Computed values

Formula  Symmetry  System  Functional  Remark  Result  expt.
LaSeF  R-3m  -  DFT-PBEsol  -  elastic modulus C13 35.33 GPa; elastic modulus C33 119.4 GPa; elastic modulus C44 8.04 GPa; Poisson's ratio (Voigt–Reuss–Hill average) 0.361; v_L (polycrystal) 3.977 km/s; v_t (polycrystal) 1.855 km/s  -
Ti4AuZn  P4/mmm  on the lattice of Ti4NiZn  DFT-r2SCAN  -  mean nearest-neighbor separation 2.700 Å; average distance from the Au site to its 8 nearest neighbors 2.773 Å  -
SnBiF5  C2/c, #15  -  DFT-PBEsol  -  cell volume per atom 20.7 Å³/atom  -
MoSiGe  P3212, #153  ε_biax = -0.75% in the (0001) plane  r²SCAN+D3(BJ)-ATM  -  cell volume per atom 13.9 Å³/atom  -
ordered SbP0.5As1.5Al  R3m, #160  -  DFT (LDA)  without LO-TO splitting  top zone-centre optical mode 376 cm-1  -
HfMo2CN2  I4mm, #107  using the HfNb2CN2 cell parameters  DFT-r2SCAN  -  mean nearest-neighbor separation 2.140 Å; average distance from the Mo site to its 6 nearest neighbors 2.266 Å  -
MnFeNiGa  F-43m, #216  -  TM  -  net magnetic moment μ 1.00 μB per atom  saturation moment per atom 0.8625 μB (5 K, SQUID magnetometry)
lithium fluorosulfate  C2/m, #12  -  DD-RSH-CAM  -  calculated minimum vertical band gap 12.05 eV  -
TiMn7Ge4  C2/m, #12  -  PET-OMat-S (machine-learned potential)  -  cell volume per atom 13.7 Å³/atom  -
Zn6STe5  C222, #21  -  Stillinger-Weber (force field)  -  bulk modulus B_0 67 GPa  -
HfPdCuSn2  I-4m2  -  vdW-DF-cx  doubtful: the cell is unstable against strain in DFT  elastic modulus C11 111.1 GPa; elastic modulus C12 131.2 GPa; elastic modulus C13 107.3 GPa; elastic modulus C33 144.0 GPa; elastic modulus C44 30.38 GPa  -
Sn5SSe3Te  R3m  -1.5% uniaxial strain along [0001]  DFT (LDA)  -  cell volume per atom 25.9 Å³/atom  -
rock-salt magnesium selenide  -  -  DFT-r2SCAN  -  cell volume per atom 20.4 Å³/atom  -
Cd4S3O  Cm, #8  -  DFT-HSE06  -  calculated energy gap 1.33 eV  -
B2 RhAl  Pm-3m  -  rev-vdW-DF2  -  cell volume per atom 13.5 Å³/atom  -
HfGeO4  I41/a  +1.2% biaxial strain in the (001) plane  HSE06+BSE  -  E_B of the lowest-lying direct exciton 0.423 eV; first bright exciton energy E_X 5.677 eV; index of refraction n at a wavelength of 589 nm accounting for electron-hole attraction 2.118  -
SrCa3Rh6Zn2  R3m  -  PET-OMat-S (machine-learned potential)  -  E_form -0.42 eV/atom  -
ordered Sc0.25Ga0.25Al0.5N  Cmmm, #65  [100] axis strained by +1.5%, remaining dimensions unchanged  TM  -  calculated energy gap 2.15 eV  -
ordered Cs0.5Rb0.5LiTe  P4mm, #99  -  r²SCAN+D4  -  average high-frequency dielectric constant 4.188; orientationally averaged refractive index in the long-wavelength limit 2.046; birefringence (n_e − n_o) -0.081  -
NaCa2SbO  P4/mmm, #123  -  DD-RSH-CAM  -  calculated minimum vertical band gap 1.406 eV  -
ordered Ga0.5Al0.5Se  P-6m2, #187  using the GaAlTe2 cell parameters  HSE06+D3  without LO-TO splitting  top zone-centre optical mode 426 cm-1  -
Mg2HfO4  C2/m, #12  ε_biax = -0.75% in the (100) plane  DFT-PBEsol  without LO-TO splitting  top zone-centre optical mode 723 cm-1  -
Pd2Ni  I4/mmm, #139  -  DFT-r2SCAN  without LO-TO splitting  top zone-centre optical mode 237 cm-1  -
Sc3In2Al2N7  R-3m, #166  ε_biax = -1% in the (0001) plane  PET-OMat-S (machine-learned potential)  -  E_strain 3.336 meV/atom; mean biaxial stress (tension positive) -4.894 GPa  -
ordered MgP0.5As1.5  Cmc21, #36  -  DFT-HSE06  -  calculated energy gap 1.30 eV  -
TiZnGa2  C2/m, #12  -  SOGGA11  -  cell volume per atom 16.1 Å³/atom  -
LiAgPb2Cl6  R3, #146  -  DFT-r2SCAN  doubtful  harmonic mean of the directional hole effective masses 6.550 m0  -
BaPdZn2  R3m, #160  -  DFT-PBEsol  -  elastic modulus C13 21.36 GPa; elastic modulus C33 73.96 GPa; elastic modulus C44 9.44 GPa; Drude plasma energy ħω_p averaged over directions 5.023 eV; in-plane Drude plasma frequency 5.633 eV; unscreened plasma frequency along c 3.498 eV  -
BiSb3Te6  Cm, #8  -  rVV10  -  E_form -0.13 eV/atom  -
Ti2NbPd  Cmmm, #65  -  WC  -  density of electronic states g(E) within roughly 0.4 eV on either side of the Fermi level 1.012 states/eV per atom  -
LiThNSe  R-3m, #166  applied [11-20]–[1-100] shear of +4.5%  MACE-MPA-0+D3(BJ) (machine-learned potential)  -  lowest q = 0 optical phonon frequency ν_opt (minus sign if imaginary) 81.55 cm-1  -
TeSe2  R-3m, #166  -  DFT (LDA)  doubtful: it includes the strain energy of another functional's geometry  relative energy E_rel (reference: C2 structure) -15.35 meV/atom  -